DFT results

According to r2SCAN+D3(BJ)-ATM, InAl2Sb3 (P1) (+3% uniaxial strain along [001]) has a CBM effective mass of 0.17 m_e.
According to B3PW91, ordered CdSe0.5Te0.5 (P3m1) has a computed band gap of 1.16 eV.
According to r2SCAN+rVV10, alpha-mercurous molybdate has a direction-averaged hole mass mh (harmonic mean) of 0.558 m_e.
At the DFT-PBE level, Nb3AlN4 (P-6m2) shows a volume of 10.5 Å³ per atom.
According to DFT (LDA), Fe2Co2Pd3 (I4mm) has an average DOS within approximately ±0.2 eV of the Fermi level of 0.931 states/eV per atom, a spin polarisation near the Fermi level of -66.72 % and a maximum site-projected spin moment of 2.882 μ_B.
At the PET-OMat-S (machine-learned potential) level, CaZrSi2 (Amm2) ((001) in-plane biaxial strain of +2%, no out-of-plane cell relaxation) shows a strain energy of 11.06 meV per atom and a mean in-plane stress σ∥ (positive = tensile) of 4.203 GPa.
According to DFT (LDA), α-tin telluride has a single-crystal elastic constant C44 of 54.07 GPa, a Hill-averaged Poisson ratio of 0.233, a longitudinal wave speed cL in a polycrystal of 3.735 km/s, a vt (polycrystal) of 2.205 km/s and a θD from elastic constants of 233.3 K. As measured, SnTe (Fm-3m) has a Poisson's ratio of 0.267 (isotropic average of measured elastic constants), a longitudinal speed of sound of 3.23 km/s (298 K) and a transverse speed of sound of 1838 m/s. As measured, SnTe (rock salt, Fm-3m) has a Debye temperature of 150 K (300 K).
According to MACE-MPA-0 (machine-learned potential), ordered Ta0.5Nb0.5C (P3m1) has a single-crystal elastic constant C44 of 140.0 GPa, a Hill-averaged Poisson ratio of 0.305, a longitudinal wave speed cL in a polycrystal of 7.040 km/s, a vt (polycrystal) of 3.727 km/s and a θD from elastic constants of 553.5 K.